Computed values

With r2SCAN+rVV10, we obtain for Lu2O2(SO4) (lutetium oxysulfate) (No. 121) a volume of 12 Å³ per atom. Calculations on Sc2PtAu (No. 123) with DFT-r2SCAN yield a volume of 19 Å³ per atom. Calculations on NaCa2Pt2 (No. 71) with DFT-r2SCAN yield a volume of 23 Å³ per atom. With rev-vdW-DF2, we obtain for Cu2IBr (No. 115) a volume of 25 Å³ per atom. Calculations on LiCu3Te2 (No. 166) with DFT-r2SCAN yield a volume of 19 Å³ per atom. Calculations on CsF5 (No. 44) with DFT-r2SCAN yield a volume of 18 Å³ per atom. Calculations on Sc2Te3 (scandium(III) telluride) (No. 70) with r2SCAN+rVV10 yield a volume of 30 Å³ per atom. In the lab, Sc2Te3 (Fddd) shows a volume of 29.41 Å³/atom (298 K, diffraction). With r2SCAN+D4, we obtain for Ga3AsO6 (No. 147) a volume of 11 Å³ per atom. With DFT-r2SCAN, we obtain for Cs2LiAlF6 (No. 225) a volume of 15 Å³ per atom. With DFT-r2SCAN, we obtain for Pr2CuIn (No. 225) a volume of 27 Å³ per atom. Calculations on Ca3Pt (No. 62) with DFT-r2SCAN yield a volume of 30 Å³ per atom. Calculations on CaC4O4 (C2/c) with DFT-r2SCAN yield a volume of 12 Å³ per atom. Calculations on KLi(N3)2 (No. 23) with DFT-r2SCAN yield a volume of 15 Å³ per atom. With DFT-PBEsol, we obtain for BaCu2Ge2 (I4/mmm) a volume of 19 Å³ per atom. Calculations on NaSn2F5 (No. 2) with r2SCAN+rVV10 yield a volume of 16 Å³ per atom. When NaSn2F5 (P42/nbc) is measured, the volume is 17.40 Å³/atom (diffraction). Calculations on Zr6RuPb2 (P-62m) with DFT-r2SCAN yield a volume of 22 Å³ per atom. Calculations on CsBaP (P63/mmc) with r2SCAN+rVV10 yield a volume of 34 Å³ per atom. Calculations on CaMn2As2 (P-3m1) with r2SCAN+rVV10 yield a volume of 21 Å³ per atom. Calculations on BaNi9P5 (P63/mmc) with DFT-r2SCAN yield a volume of 13 Å³ per atom. Calculations on K2Na2SrP2 (R-3m) with r2SCAN+rVV10 yield a volume of 27 Å³ per atom. Calculations on SrLaAgBr6 (No. 174) with DFT-r2SCAN yield a volume of 29 Å³ per atom. Calculations on 1T-Li2NiO2 with DFT-r2SCAN yield a volume of 8 Å³ per atom. As measured, Li2NiO2 (Immm) has a volume of 9.39 Å³/atom (diffraction). Calculations on ZrHg6Zn (No. 225) with DFT-r2SCAN yield a volume of 22 Å³ per atom. With DFT-r2SCAN, we obtain for Rb2Sr(CO3)2 (No. 166) a volume of 16 Å³ per atom. Calculations on BaN2 (C2/c) with r2SCAN+rVV10 yield a volume of 18 Å³ per atom. In experiments on it, the volume is 18.39 Å³/atom (295 K, diffraction). Calculations on LiLaO(OH)2 (No. 69) with DFT-HSE06 yield a volume of 12 Å³ per atom. Calculations on Rb2NaYCl6 (No. 225) with r2SCAN+rVV10 yield a volume of 29 Å³ per atom. With r2SCAN+rVV10, we obtain for Li6GeBr8 (Fm-3m) a volume of 22 Å³ per atom. With DFT-PBE, we obtain for CsBiSe2 (No. 15) a volume of 44 Å³ per atom. Calculations on Sc3Cd3CN (No. 156) with r2SCAN+rVV10 yield a volume of 17 Å³ per atom. Calculations on Sc2Zr3Bi3 (No. 193) with DFT-PBE yield a volume of 24 Å³ per atom. With r2SCAN+rVV10, we obtain for SbB4As3O16 (No. 81) a volume of 12 Å³ per atom.